First-principles data

## Cu2FeF6 (space group No. 2)
r2SCAN+U results
volume: 14.2 Å³ per atom

## KSiNH4F14 (space group No. 1)
r²SCAN results
density: 2.22 g cm⁻³
ΔE vs. competing phases: -3 meV/atom
energy of cohesion: 3.43 eV atom⁻¹

## LiLuO2 (space group No. 141)
r²SCAN results
density: 7.46 g cm⁻³
ΔE vs. competing phases: 8 meV/atom
energy of cohesion: 6.03 eV atom⁻¹

## YNbO4 (space group No. 141)
r²SCAN results
volume: 14.6 Å³ per atom
expt.: YNbO4 (C2/c): volume = 12.22 Å³/atom (diffraction)

## AlPSe2S2 (space group No. 16)
diffusion Monte Carlo on cohesion (with LDA's fixed nodes, against r2SCAN+rVV10) results
DMC correction to the cohesive energy: -0.12 eV atom⁻¹

## FeInZr2AsO5 (space group P21/c), double counting: following, bands: r2scan, kelvin: 600
r2SCAN+DMFT at 600 K, paramagnetic results
paramagnetic DMFT band gap: 0.0 eV
long-lived local magnetic moment (DMFT): 1.89 μ_B
instantaneous local moment from dynamical mean-field theory: 2.46 μ_B

## RbFeO2 (space group P21/c)
r2SCAN+U results
volume: 16.9 Å³ per atom
expt.: RbFeO2 (Pbca): volume = 16.86 Å³/atom (298 K, diffraction)

## Co3In3P4 (space group No. 36), spin-unpolarized
r2SCAN+rVV10 results
density: 6.58 g cm⁻³
energy of cohesion: 3.93 eV atom⁻¹
N(EF): 0.489 per eV per atom

## rocksalt LiI
HSE06 results
calculated bandgap energy: 5.27 eV
expt.: band gap = 6.1 eV (NaCl structure)

## CoTa2O7 (space group No. 2)
HSE06+D3 results
calculated bandgap energy: 1.95 eV

## VPt3 (space group Pm-3m), (211) surface
LDA results
work function φ: 5.36 eV

## Ni6CoMn8O23F (space group No. 1)
a learned potential, Reuss's bound at 300 K, on a structure that the potential relaxed and DFT didn't results
bulk modulus in the Reuss approximation at 300 K computed with a machine-learned force field: 200.5 GPa